First-principles data

ScLaSb (I4/mmm, No. 139)
functional: r²SCAN+rVV10
ΔH<sub>f</sub>: -1.05 eV/atom

KHCO<sub>3</sub> (P1, No. 1)
functional: r²SCAN, of the electrons alone, at long wavelengths
index of refraction: 1.472
Δn: 0.167

tetragonal Cu2CdTiSe4 (I-42m, no. 121)
functional: r²SCAN+rVV10
mass per unit volume: 5.46 g/cm^3
energy above the convex hull of competing phases: 79 meV per atom
energy of cohesion: 3.84 eV/atom

TeO2 (P212121)
functional: r²SCAN+rVV10
volume per atom: 14.5 Å³ per atom
expt.: volume 15.23 Å³/atom (diffraction)